Computed values

With DFT (PBE), we obtain for La5Fe4Ni2Zn11 (Cmmm, no. 65) a unit cell dimension a of 13.89 Å, a lattice parameter b of 14.26 Å and a c-axis lattice parameter of 4.164 Å.

With rVV10, we obtain for CuH4VO4 (P-1, no. 2) (remark: doubtful) a largest local magnetic moment (spin contribution) of 1.496 μ_B.

With MS2, we obtain for CaCdF4 (P4/mmm) (-0.8% biaxial strain in the (100) plane) a hole effective mass (harmonic mean over directions) of 2.012 mₑ.

Calculations on simple cubic elemental tin with DFT (r2SCAN) yield an electronic DOS in a window of about ±0.4 eV centered on the Fermi energy of 0.535 states/eV per atom and a Γ-point frequency of the computational cell's topmost phonon branch of 112.2 cm⁻¹.

With PBE+D3(BJ), we obtain for SbB5N6 (P-6m2, no. 187) (using the AlB5N6 cell parameters) an average nearest-neighbour interatomic distance of 1.527 Å and an average of the 3 shortest interatomic distances from the Sb site of 1.527 Å.

Calculations on EuAgHg (Pnma, no. 62) with PBE+U yield a unit cell dimension a of 7.677 Å, a lattice parameter b of 4.949 Å and a c-axis lattice parameter of 8.574 Å.

With DFT (PBEsol), we obtain for a 2D sheet of Sn4S4Te3Se (remark: doubtful) an E_vac − EF of 5.52 eV.

With DFT (PBE), we obtain for GdPt2AgZn2 (Imm2, no. 44) ((001) in-plane biaxial strain of +1.2%) a unit cell dimension a of 5.324 Å, a lattice parameter b of 5.632 Å, a c-axis lattice parameter of 7.143 Å, a density of 12.19 g cm⁻³, an average nearest-neighbour interatomic distance of 2.712 Å and a minimum first-shell distance around Zn of 2.610 Å.

With mBJ, we obtain for Sr3HfSn2O9 (P4/mmm, no. 123) a theoretical bandgap energy of 3.62 eV.

With DFT (PBEsol), we obtain for PbZnS2 (P3m1, no. 156) an electron effective mass of 0.41 mₑ.

With DFT (PBE), we obtain for antifluorite dimagnesium plumbide ((001) in-plane biaxial strain of -1.5%) a strain energy per atom of 2.377 meV per atom and an average in-plane stress (σxx + σyy)/2 (tensile > 0) of -0.981 GPa.

Calculations on B2 MgAg with PET-OMAD-S (machine-learned potential) yield a volume of 17.7 Å3/atom. Measurements on it find a volume of 18.00 Å³/atom (diffraction).

With DFT (r2SCAN), we obtain for B2 CoAl (Pm-3m) a bulk modulus B of 199 GPa. Experimentally, it has a bulk modulus of 162 GPa.

Calculations on SnSi7C8 (Cm) (-1.5% uniaxial strain along [001]) with DFT (PBE) yield a longest Si–neighbour distance in the first coordination sphere of 1.972 Å and a mean lateral strain ε_lat of 0.240 %.

Calculations on a 2D sheet of PdTaNbS6 (isotropic in-plane strain of +3%) with DFT (PBE) yield an electronic DOS in a window of about ±0.2 eV centered on the Fermi energy of 0.132 states/eV per atom.

With rev-vdW-DF2, we obtain for a 2D sheet of GeSb2Se4 (uniaxial strain εyy = -2%, y in-plane and ⊥ shortest lattice vector) (remark: doubtful) a valence band maximum below the vacuum level of 4.99 eV.

Calculations on FePtAs (P-62m, no. 189) ((0001) in-plane biaxial strain of -2.4%) with DFT (PBE) yield a volume of 14.9 Å3/atom.

With r²SCAN0, we obtain for LaBiAl2O6 (P4/nbm, no. 125) a theoretical bandgap energy of 5.23 eV.

With rigid-ion Morse (force field), we obtain for GeSi2O6 (C222, no. 21) (under uniaxial strain of +1% in the [001] direction) a strain energy per atom of 0.406 meV per atom and an axial stress under uniaxial loading (tensile positive) of 0.893 GPa.

With DFT (PBE), we obtain for tungsten mononitride (P63/mmc, no. 194) a density of 16.14 g cm⁻³, an average nearest-neighbour interatomic distance of 2.192 Å, a unit cell dimension a of 2.847 Å, a c-axis lattice parameter of 5.799 Å and an average of the 6 shortest interatomic distances from the W site of 2.192 Å. Experimentally, WN (hexagonal, P-6m2) has a density of 15940 kg/m³.

With r²SCANh, we obtain for rubidium iodide (Pm-3m, no. 221) (using the KI cell parameters) a theoretical minimum vertical band gap of 5.121 eV. When unstrained RbI (rocksalt, Fm-3m) is measured, the band gap is 6.1 eV.

With DFT (r2SCAN), we obtain for TiRu2NbO8 (Cmmm, no. 65) a net magnetization of 0.25 Bohr magnetons per atom.

Calculations on EuIrGe (Pnma, no. 62) with PBE+U yield a largest local magnetic moment (spin contribution) of 6.710 μ_B.

Calculations on aluminium tantalate (I-4m2, no. 119) with DFT (PBE) yield a formation enthalpy of -2.88 eV/atom.

Calculations on hafnium dioxide (Pca21, no. 29) with DFT (PBEsol) yield a theoretical bandgap energy of 4.32 eV. Measurements on HfO2 (P21/c) find a band gap of 5.9 eV.

Calculations on La2Pd2ZnSn (Pc, no. 7) with DFT (PBEsol) yield a theoretical bandgap energy of 0.00 eV.

With DFT (PBE), we obtain for NaScF4 (R-3m) a formation enthalpy of -3.51 eV/atom.

With WC, we obtain for a 2D sheet of Sc2Sn2S5 a valence band maximum below the vacuum level of 5.69 eV.

Calculations on zinc silicon nitride (P3m1, no. 156) ((0001) in-plane biaxial strain of +2.4%) with PBE+D3(BJ) yield a softest optical mode frequency at q = 0 (negative if unstable) of 162.3 cm⁻¹.

Calculations on InGaPSb (R3m, no. 160) (+6.75% [0001]/[1-100] shear strain) with DFT (PBE) yield a theoretical bandgap energy of 0.00 eV.

Calculations on Ge2Ga2Se5 (P-3m1, no. 164) with DFT (LDA) yield a volume of 21.4 Å3/atom.

Calculations on YAl2N3 (P-3m1, no. 164) with PET-MAD-S 1.6 (machine-learned potential) yield a volume of 10.3 Å3/atom.